{"compound": "SnSiC2", "space_group": "P-4m2", "method": "DFT-LDA", "highest zone-centre vibration of the computed cell [cm⁻¹]": 730.6, "energy of mixing from SnC and SiC in the F-43m structure [meV/atom]": 98.76}
{"compound": "(110)-oriented CsRbSnBr6 surface", "space_group": "F-43m, cubic", "system": "11.8-Å-thick slab", "method": "PBE+D3(BJ)", "remark": "doubtful: it includes the strain energy of another functional's geometry", "surface energy [J/m²]": 0.21}
{"compound": "(10-10)-oriented Ba4HgCdSn2 surface", "space_group": "R-3m, rhombohedral", "system": "3.5-Å-thick slab", "method": "HSE06+D3(BJ)-ATM", "calculated band gap [eV]": 0.00}
{"compound": "(100)-oriented epsilon-Ag3Sn surface", "space_group": "Pmmn, orthorhombic", "system": "7.2-Å-thick slab", "method": "PET-MAD-S 1.6 (machine-learned potential)", "surface energy [J/m²]": 0.72}
{"compound": "ScCu2N2I", "space_group": "P-6m2, hexagonal", "system": "neutral Vac_{Sc} defect, cell size N_atoms = 24", "method": "GGA-PBEsol", "remark": "doubtful: a reported test of magnetic order or of stability may not show what is said of it", "density of states within about 0.4 eV of the Fermi level [states/eV per atom]": 0.523}
{"compound": "InGa2AlSb4", "space_group": "P3m1, trigonal", "method": "GGA-PBEsol", "lattice constant a [Å]": 4.391, "lattice constant c [Å]": 14.49, "density [g/cm³]": 5.275, "mean distance to the nearest neighbour [Å]": 2.679, "shortest distance between two atoms [Å]": 2.662}
{"compound": "WMoS2Se2", "space_group": "Pm, monoclinic", "lab value": "WMoS2Se2 (alloy, P63/mmc): optical gap 1.74 eV (nanostructure, UV-Vis absorbance)", "method": "r2SCAN+D3(BJ)", "calculated band gap [eV]": 0.95}
{"compound": "ZnO", "space_group": "F-43m", "system": "(110) surface, 8.1 Å film", "lab value": "ZnO (P63mc): electron affinity 4.35 eV (approximate)", "method": "HSE06@PBE", "electron affinity [eV]": 4.51}
{"compound": "K2Au3", "space_group": "Immm", "system": "(100) surface, 7.3 Å film", "method": "GGA-PBE", "work function [eV]": 3.17}
{"compound": "(010)-oriented Ta4WTiC6 surface", "space_group": "C2/m, monoclinic", "system": "4.7-Å-thick slab", "method": "r2SCAN+rVV10", "remark": "doubtful: it includes the strain energy of another functional's geometry", "surface energy [J/m²]": 3.95}
{"compound": "TiRuTe", "space_group": "F-43m", "system": "(110) surface, 4.3 Å film", "method": "GGA-PBEsol", "ionization potential [eV]": 3.99}
{"compound": "sanmartinite (zinc tungsten oxide)", "system": "neutral F_{i} defect, 24-atom supercell, elemental reference states", "method": "GGA-PBEsol", "defect formation energy [eV]": 1.31}
{"compound": "wurtzite InSb", "space_group": "P63mc", "system": "(11-20) surface, 11.7 Å film", "lab value": "bulk InSb (ZnS type, F-43m): band gap 0.17 eV (298 K)", "method": "PBE+D3", "calculated band gap [eV]": 0.73}
{"compound": "Na4SrCaV8O24", "space_group": "P422, tetragonal", "method": "GGA-PBEsol", "volume [Å³ per atom]": 14.3}
{"compound": "ordered Sn0.875Si0.125", "space_group": "I-42m, tetragonal", "method": "DFT-LDA", "density of states within about 0.4 eV of the Fermi level [states/eV per atom]": 0.421}
{"compound": "NaMgVO4", "space_group": "Cmcm, orthorhombic", "method": "PW91", "calculated band gap [eV]": 3.48}
{"compound": "BeZn2SSe2", "space_group": "P3m1", "method": "HSE", "calculated smallest direct gap [eV]": 3.078}
{"compound": "2H-WS2", "space_group": "P63/mmc", "system": "sheet, 2 layers", "lab value": "WS2 (R3m): ionisation energy 5.74 eV (film, 1 layer)", "method": "HSE06@PBE", "ionization potential [eV]": 5.56}
{"compound": "(110)-oriented LiCdPtSn surface", "space_group": "F-43m, cubic", "system": "6.9-Å-thick slab", "method": "GGA-PBEsol", "work function [eV]": 4.25}
{"compound": "Hf3ZrC3N", "space_group": "Pmmm, orthorhombic", "system": "neutral Vac_{C} defect (next to 4 Hf and 2 Zr), cell size N_atoms = 32", "method": "GGA-PBE", "density of states within about 0.4 eV of the Fermi level [states/eV per atom]": 0.194}
{"compound": "tetrataenite (NiFe)", "system": "(101)-oriented surface, 8.1-Å-thick slab", "method": "GGA-PBE", "net moment [μB per atom]": 1.69}
{"compound": "(10-10)-oriented 6H-zinc monosulfide surface", "space_group": "P6_3mc, hexagonal", "system": "10.9-Å-thick slab", "method": "GGA-PBEsol", "mean distance to the nearest neighbour [Å]": 2.240, "distance between the film's outermost nuclei [Å]": 10.36, "shortest distance between two atoms [Å]": 2.086}
{"compound": "Ga3P2As", "space_group": "Cm, monoclinic", "system": "S_{As} defect (site 2 of 2), 1 of 6 replaced", "method": "GGA-PBE", "calculated widest gap near the Fermi level [eV]": 0.942, "calculated gap between filled and empty levels [eV]": 0.000}
{"compound": "TaMo", "space_group": "Cmmm", "system": "(100) surface, 8.0 Å film", "method": "GGA-PBEsol", "surface energy [J/m²]": 3.49}
{"compound": "α-titanium(III) bromide", "system": "free-standing 2D crystal, layer count 1", "method": "r2SCAN+rVV10", "ionization potential [eV]": 5.49}
{"compound": "strontium cerium oxide", "space_group": "P3m1, trigonal", "method": "PBE+D3", "volume [Å³ per atom]": 15.4}
{"compound": "(10-10)-oriented wurtzite zinc monoselenide surface", "space_group": "P6_3mc, hexagonal", "system": "3.5-Å-thick slab", "lab value": "ZnSe (F-43m): ionisation energy 6.76 eV", "method": "HSE06@PBE", "ionization potential [eV]": 6.47}
{"compound": "TiTaGe2Si2", "space_group": "C2, monoclinic", "system": "Nb_{Ta} defect, 1 of 6 replaced", "method": "MACE-MPA-0 (machine-learned potential)", "substitution energy [eV]": -0.38}
{"compound": "FeNi3O4", "space_group": "Pm-3m, cubic", "method": "GGA-PBE", "remark": "not the ground state", "volume [Å³ per atom]": 9.6}
{"compound": "WMo2Ge4Si2", "space_group": "C2/m, monoclinic", "method": "GGA-PBE", "density of states within about 0.2 eV of the Fermi level [states/eV per atom]": 0.161}
{"compound": "antifluorite K2O", "space_group": "Fm-3m", "system": "(110) surface, 4.5 Å film", "method": "GGA-PBEsol", "electron affinity [eV]": 1.27}
{"compound": "hexagonal diamond (carbon)", "system": "(0001)-oriented surface, H-capped slab of thickness 10.4 Å", "method": "GGA-PBEsol", "electron affinity [eV]": 0.77}